DFT-HSE06 gives the (100) facet of SSe2Te2Zn5 (space group I-4m2) (8.2 Å thick film) a calculated minimum direct energy gap of 2.411 eV.

TASK predicts that the (110) facet of GeSi3 (space group I-42d) (3.9 Å thick hydrogen-passivated film) has a calculated minimum direct energy gap of 2.785 eV.

DFT-HSE06 gives Al3BNP3 (space group Cm) a calculated minimum direct energy gap of 0.910 eV and a hole conductivity effective mass (directional harmonic mean) of 0.358 m0.

DFT (LDA) gives the (010) surface of InGaAs2 (space group Pmc21) (7.2 Å film) a calculated minimum direct energy gap of 0.966 eV. In experiments on Ga0.5In0.5As (alloy, F-43m), the band gap is 0.72 eV (polycrystal, 300 K, direct, n = 5e16 to 2.5e18 cm-3, photoconductivity).

TPSS predicts that FLaSe (space group P63/mmc) has a calculated minimum direct energy gap of 1.778 eV. Experimentally, it has a band gap of 2.81 eV (powder, diffuse reflectance).

DFT-PBEsol predicts that the (101) surface of Cs2SeF4Cl2 (space group I4/m) (17.4 Å film) has a calculated minimum direct energy gap of 3.102 eV.

HISS predicts that the (110) facet of GaLiO2 (space group I-42d) (4.7 Å thick film) has a calculated minimum direct energy gap of 5.080 eV. In experiments on bulk GaLiO2 (Pna21), the band gap is 5.6 eV (powder, optical band gap).

DFT-r2SCAN gives a (100) surface slab of F3HMgRb2 (~10 Å thick ({100} of the parent tetragonal lattice)) a calculated minimum direct energy gap of 4.405 eV.

DFT-r2SCAN predicts that As2HgK2Na2 (space group R-3m) has a calculated minimum direct energy gap of 1.050 eV.

DFT-r2SCAN gives Hg2MgS3 (space group Imm2) a calculated minimum direct energy gap of 0.944 eV.

PBE0@PBE predicts that the (100) facet of BaO6SrZr2 (space group I-42m) (5.8 Å thick film) has a calculated minimum direct energy gap of 5.918 eV.

DFT-HSE06 gives the (010) facet of Li3O4Ta (space group C2/m) (4.6 Å thick film) a calculated minimum direct energy gap of 2.567 eV. In experiments on bulk Li3O4Ta (alloy, Fm-3m), the smallest direct gap is 4.95 eV (diffuse reflectance).

DFT-HSE06 predicts that MgPb3S2Se2 (space group R3m) has a calculated minimum direct energy gap of 0.907 eV.

HISS gives the (11-20) surface of Ba2AuN (space group R3m) (7.9 Å film) a calculated minimum direct energy gap of 1.505 eV.

r²SCAN+D3(BJ) gives a two-dimensional crystal of PtSe2 (space group R-3m) (1 monolayer) a calculated minimum direct energy gap of 1.801 eV.

DFT-PBEsol predicts that the (11-20) facet of BaBeHP (space group P3m1) (9.9 Å thick film) has a calculated minimum direct energy gap of 1.529 eV.

HISS predicts that the (010) facet of FH2ORb (space group Pnma) (6.2 Å thick film) has a calculated minimum direct energy gap of 7.738 eV.

DFT-HSE06 predicts that the (11-20) facet of IrKS2 (space group P-3m1) (3.7 Å thick film) has a calculated minimum direct energy gap of 0.949 eV.

DFT-PBEsol gives the (001) surface of KGaH2 (space group Cmcm) (4.5 Å film) a calculated minimum direct energy gap of 1.670 eV.

DFT-HSE06 predicts that the (001) facet of pyrite NaO2 (10.9 Å thick film) has a calculated minimum direct energy gap of 2.375 eV.

DFT-PBEsol predicts that the (100) facet of Al4As3GaP2 (space group Imm2) (5.9 Å thick film) has a calculated minimum direct energy gap of 0.492 eV.

DFT-r2SCAN gives the (11-20) facet of Al2Ge2O8Sr (space group P-3) (8.0 Å thick film) a calculated minimum direct energy gap of 2.203 eV.

HSEsol gives a two-dimensional crystal of Bi2I2SSe (space group Pm) (3-layer-thick film) a calculated minimum direct energy gap of 2.235 eV.

r²SCAN+D3(BJ)-ATM predicts that the (010) facet of Ge2NbO6Y (space group Amm2) (12.4 Å thick film) has a calculated minimum direct energy gap of 3.275 eV.

DFT-HSE06 gives the (110) facet of NiRuSn2Ta2 (space group I-42d) (4.3 Å thick film) (remark: doubtful) a calculated minimum direct energy gap of 0.495 eV.

HISS predicts that the (100) facet of S2SeTe2Zn5 (space group I-4m2) (4.0 Å thick film) has a calculated minimum direct energy gap of 2.974 eV.

DFT-r2SCAN predicts that the (100) facet of GeK2MgS4 (space group I-42m) (3.8 Å thick film) has a calculated minimum direct energy gap of 3.244 eV.

HISS gives the (100) facet of GeIn2N4Zn (space group I-42m) (7.1 Å thick film) a calculated minimum direct energy gap of 0.632 eV.

DFT-HSE06 predicts that the (010) surface of Ag2SiTe3 (space group Cmc21) (3.8 Å film) has a calculated minimum direct energy gap of 2.243 eV.

DFT-r2SCAN predicts that Ba2Li3N4Nb (space group C2/c) has a calculated minimum direct energy gap of 2.939 eV.

DFT (LDA) gives the (001) facet of BiIrTe (space group P213) (16.3 Å thick film) (remark: doubtful: the gap is so narrow that the bands may be crossed or inverted) a calculated minimum direct energy gap of 0.315 eV.

TM predicts that the (11-20) surface of KNaPH (space group P3m1) (7.4 Å film) has a calculated minimum direct energy gap of 0.609 eV.